Simulation summary

CuAu-I Al₀.₅Ga₀.₅As by DFT (PBEsol) -> calculated smallest direct gap 0.998 eV
ordered Ca₀.₅Sr₀.₅HfO₃ (space group P4/mmm) by HSE06@PBE -> calculated smallest direct gap 5.646 eV
ordered Mg₀.₅Cd₀.₅Te (space group I4̄2d) by GLLB-SC -> calculated smallest direct gap 2.921 eV
AlSe (space group C2/m) by GW (G0W0 from PBE) -> calculated smallest direct gap 3.185 eV
Hf₃S₄Se₂ (space group P3̄m1) by optB88-vdW -> calculated smallest direct gap 0.998 eV
CaCO3 (space group Pnma), -1% biaxial strain in the (010) plane by DFT (PBE) -> calculated smallest direct gap 4.748 eV
double perovskite Ba₂ZnMoO₆ by HSE06@PBE -> calculated smallest direct gap 4.181 eV
TiGe₃O₈ (space group C2/m), on the lattice of TiSi3O8 by HSE06 hybrid DFT -> calculated smallest direct gap 4.285 eV
α-MgH₂ (space group P4₂/mnm), at 8 GPa by PBE0 -> calculated smallest direct gap 6.787 eV
InAl3Sb4 (space group Amm2) by PBEsol0 -> calculated smallest direct gap 1.961 eV
zinc-blende BeSe (space group F-43m), +2% uniaxial strain along [110], other dimensions held by HSE06@PBE -> calculated smallest direct gap 5.197 eV [experimental value: unstrained BeSe (zincblende, F-43m): smallest direct gap 5.5 eV (direct gap at zone centre)]
zinc-blende GaN (space group F4̄3m), at 4 GPa by DFT (PBEsol) -> calculated smallest direct gap 1.858 eV [experimental value: GaN (zincblende, F-43m) at ambient pressure: band gap 3.3 eV (0 K, direct)]
ordered AlP₀.₅As₀.₂₅Sb₀.₂₅ (space group Pmm2), +1% uniaxial strain along [100] by WC -> calculated smallest direct gap 0.675 eV
GeC₅Si₂ (space group Cm) by HSE06@PBE -> calculated smallest direct gap 2.674 eV
InAlSb2 (space group P3m1) by GW (G0W0 from PBE) -> calculated smallest direct gap 0.936 eV
LaOBiS₂, atomically thin sheet, +1% biaxial strain in its plane by DFT (PBE) -> calculated smallest direct gap 0.943 eV
NbMnCoAl (space group F4̄3m) by r2SCAN meta-GGA -> calculated smallest direct gap 0.444 eV
spinel MgIn₂O₄, at 10 GPa by DFT-LDA -> calculated smallest direct gap 2.190 eV
2H-SnS₂ (space group P3̄m1) by GW (G0W0 from PBE) -> calculated smallest direct gap 2.623 eV [experimental value: smallest direct gap 2.88 eV (CdI2 type, single crystal, forbidden direct transitions, optical absorption)]
ordered Cd₀.₄Zn₀.₆S (space group R3m) by DFT (PBE) -> calculated smallest direct gap 1.298 eV
LiNaO (space group P4/nmm), -1.6% biaxial strain in the (001) plane by PBE+D3(BJ) -> calculated smallest direct gap 3.646 eV
ScNbO₄ (space group Cmmm), +3% uniaxial strain along [010], other dimensions held by DFT (PBE) -> calculated smallest direct gap 2.252 eV [experimental value: unstrained ScNbO4 (monoclinic wolframite-type, P2/c): band gap 4.8 eV (powder, UV-vis diffuse reflectance)]
LiBiV₄O₁₂ (space group P1̄), at 10 GPa by PBE0 -> calculated smallest direct gap 3.035 eV
ordered Sn₀.₅Si₀.₅O₂ (space group P2₁), at 6 GPa by HSE06@PBE -> calculated smallest direct gap 4.336 eV
InCl, atomically thin sheet by DFT (PBEsol) -> calculated smallest direct gap 2.639 eV
GaY₂BN₄ (space group Pm) by HSE06@PBE -> calculated smallest direct gap 3.053 eV
β-SiC, +2% biaxial strain in the (001) plane by GFN1-xTB (tight binding) -> calculated smallest direct gap 3.788 eV [experimental value: unstrained SiC (3C, F-43m): smallest direct gap 5.8 eV (X5v-X1c critical point transition, assigned with band calculation, reflectivity)]
SrAgOF (space group P4/nmm), at 4 GPa by GLLB-SC -> calculated smallest direct gap 1.644 eV
GeSi2O6 (space group C2), -2.25% biaxial strain in the (100) plane by HSE06@PBE -> calculated smallest direct gap 6.476 eV
ordered AlP₀.₂₅Sb₀.₂₅As₀.₅ (space group I4̄), +2.4% biaxial strain in the (110) plane by r2SCAN meta-GGA -> calculated smallest direct gap 1.256 eV
ordered Sn₀.₁₂₅Si₀.₈₇₅ (space group P4̄3m) by GW (G0W0 from PBEsol) -> calculated smallest direct gap 0.607 eV
Mg₂TiSiO₆ (space group R3), -1.6% biaxial strain in the (10-10) plane by r2SCAN meta-GGA -> calculated smallest direct gap 3.995 eV